DFT results

[DFT (PBEsol)] Co2ErGe2(100) in I4/mmm, 7.8 Å film: E_vac − EF = 4.2 eV
[DFT (r2SCAN)] MoNb2Ti in Fm-3m: lattice parameter a = 6.473 Å, mass density = 8.073 g/cc, ⟨dNN⟩ = 2.803 Å, minimum interatomic distance = 2.803 Å
[hybrid DFT (HSE06)] ordered Rb0.8K0.2H in R-3m, barium dopant on a rubidium site (BaRb) (site 2 of 2), 1 in 12: theoretical width of the largest electronic gap close to EF = 3.504 eV, theoretical gap between the highest occupied and lowest unoccupied levels = 0.000 eV
[DFT (PBEsol)] Ir2P3N in P21: ΔEf = -0.4 eV per atom
[DFT (PBEsol)] copper chromium disulfide (CuCrS2) in R3m, (11-20) slab, 3.5 Å film: ⟨dNN⟩ = 2.215 Å, extent of the slab's atomic coordinates along the surface normal = 2.136 Å, minimum interatomic distance = 2.201 Å
[GW (G₀W₀@r²SCAN)] nickel chloride (NiCl2) in P63mc, sheet, 2 layers: theoretical band gap Eg = 5.2 eV [expt.: bulk NiCl2 (R-3m): band gap 4.7 eV]
[PET-OMat-S (machine-learned potential)] ordered MgTe0.25Se0.25S2.5 in P-1: ΔEf = -0.5 eV per atom
[mBEEF] A15 niobium-germanium in Pm-3n, magnesium dopant on a niobium site (MgNb), 4.17% Mg: density of electronic states g(E) within roughly 0.4 eV on either side of the Fermi level = 0.881 states/eV per atom
[r²SCAN+SOC] Sb2Ti5Zn(100) in I4/mcm, 10.4 Å film (remark: doubtful: it includes the strain energy of another functional's geometry): surface energy per unit area = 1.6 J m⁻²
[PBE0-1/3] ordered Mg0.25Zn0.75S in P-43m, arsenic dopant on a sulfur site (AsS), 1 in 16 (remark: doubtful): theoretical width of the largest electronic gap close to EF = 2.459 eV [expt.: Mg0.25Zn0.75S (alloy, P63mc): band gap 3.95 eV (film, 300 K, optical transmission)]
[DFT (PBEsol)] Hf5Ru6Zr in Cmmm: ΔEf = -0.7 eV per atom
[DFT (PBEsol)] Hf3RhS6 in R-3: ΔEf = -1.4 eV per atom
[DFT (r2SCAN)] As2BaPt2(100) in I4/mmm, 8.9 Å film: E_vac − EF = 3.9 eV
[PET-OMat-S (machine-learned potential)] AlCu6Y2 in P-3m1 (remark: without LO-TO splitting): ω_max(Γ) = 298 cm^-1
[DFT (r2SCAN)] ClF3Sn2 in P213, selenium dopant on a chlorine site (SeCl), 1 in 4: lattice parameter a = 7.807 Å, mean dopant–neighbour distance over the 15 closest atoms = 3.259 Å, relative change in volume per atom = -0.802 %
[DD-RSH-CAM] MgHgTe2 in Pmn21, Cd substituting for Hg, 1 in 8: theoretical width of the largest electronic gap close to EF = 1.635 eV, theoretical gap between the highest occupied and lowest unoccupied levels = 1.635 eV
[DFT (r2SCAN)] Cs2TaBr6 in Fm-3m, (110) surface, 3.8 Å film: surface energy per unit area = 0.1 J m⁻²
[DFT (r2SCAN)] Cu2MgSe4Si(100) in I-42m, 14.2 Å film: ⟨dNN⟩ = 2.324 Å, extent of the slab's atomic coordinates along the surface normal = 14.42 Å, minimum interatomic distance = 2.210 Å
[DFT (PBEsol)] ordered W0.5Mo0.5STe, selenium dopant on a sulfur site (SeS) (next to 1 Mo and 2 W) in a sheet, 1 in 12: substitutional energy = 0.3 eV
[optB86b-vdW] CaZnSi in P63/mmc, (11-20) surface, 10.4 Å film: E_vac − E_VBM = 4.1 eV
[DFT (PBEsol)] Al5FeMn4(110) in P4/mmm, 7.9 Å film: surface energy per unit area = 2.2 J m⁻²
[DFT (r2SCAN)] Al3Fe2 in I4/mmm: lattice parameter a = 2.917 Å, lattice parameter c = 14.21 Å
[DFT (r2SCAN)] Y2Ga2Se in R-3m, (11-20) surface, 8.2 Å film: E_vac − EF = 3.7 eV
[PET-OMat-S (machine-learned potential)] Cs2MgSn in Cmcm: ΔEf = -0.2 eV per atom